DFT results

crystal & symmetry & case & experiment & method & remark & result \\
\hline
WZr3N4 & Pmm2, No. 25 & - & - & r2SCAN+SOC & - & density of states within about 0.2 eV of the Fermi level 0.380 states/eV per atom \\
chalcopyrite silver gallium selenide & - & - & volume = 24.42 Å³/atom (diffraction) & SCAN & - & volume 24.8 Å³/atom \\
BiIn2SbS6 & Pmn2_1, No. 31 & - & - & DFT-PBEsol & - & volume 23.4 Å³/atom \\
Mn4Mg4Si3Ge & I4mm, No. 107 & uniaxial strain ε = +1% along [110] & - & rev-vdW-DF2 & not the ground state; doubtful: the result may owe much to the strain of another method's geometry & density of states within about 0.4 eV of the Fermi level 0.611 states/eV per atom; spin polarisation near the Fermi level -19.57 %; largest spin moment on one atom 2.124 μB \\
silicon diselenide & I4/mcm, No. 140 & - & SiSe2 (Ibam): formation enthalpy = -180 kJ/mol (298 K, thermochemical tables) & MS1 & doubtful: it includes the strain energy of another functional's geometry & formation energy -0.43 eV/atom \\
AgCuCa10 & I4/mmm, No. 139 & - & - & DFT-r2SCAN & - & density of states within about 0.4 eV of the Fermi level 0.974 states/eV per atom \\
AlGa4ScSb6 & P3m1, No. 156 & - & - & DFT-PBEsol & doubtful: the cell is unstable against strain in DFT & elastic constant C11 81.47 GPa; elastic constant C12 35.93 GPa; elastic constant C13 28.99 GPa; elastic constant C33 100.6 GPa; elastic constant C44 -17.58 GPa \\
copper metasilicate & Pmma, No. 51 & uniaxial strain ε = -3% along [010] & - & PET-OMat-S+D3(BJ) (machine-learned potential) & not the ground state; without LO-TO splitting & highest zone-center phonon frequency 959 cm-1 \\
TlCdCsCl6 & P312, No. 149 & (0001) biaxial strain, ε = -0.75% & - & DFT-r2SCAN & - & strain normal to the (0001) plane 0.987 % \\
TiV5Sb2 & P-4m2 & - & - & r2SCAN+SOC & - & volume 15.2 Å³/atom \\
Ta2SrSi2C & P4/mmm, No. 123 & - & - & SOGGA11 & - & elastic constant C33 172.1 GPa; elastic constant C44 72.36 GPa; Poisson's ratio (Hill average) 0.254; longitudinal speed of sound in a polycrystal 5.274 km/s; transverse speed of sound in a polycrystal 3.027 km/s; elastic Debye temperature 378.0 K \\
cubic SnRuMn2 & F-43m, No. 216 & - & - & DFT-PBEsol & doubtful & volume 14.0 Å³/atom \\
Al2Sr3Se6 & I4/mmm, No. 139 & - & - & MACE-MPA-0 (machine-learned potential) & - & lowest optical phonon at the zone centre (negative if imaginary) 37.16 cm⁻¹ \\
copper chromium diselenide & R3m, No. 160 & - & volume = 18.89 Å³/atom (diffraction) & r2SCAN+rVV10 & - & volume 18.8 Å³/atom \\
BiMg2PO6 & Cmcm, No. 63 & - & BiMg2PO6 (Pnma): volume = 12.25 Å³/atom (diffraction) & DFT-r2SCAN & - & volume 12.3 Å³/atom \\
TaYSb & P4/nmm, No. 129 & - & - & vdW-DF3-opt1 & - & formation energy -0.59 eV/atom \\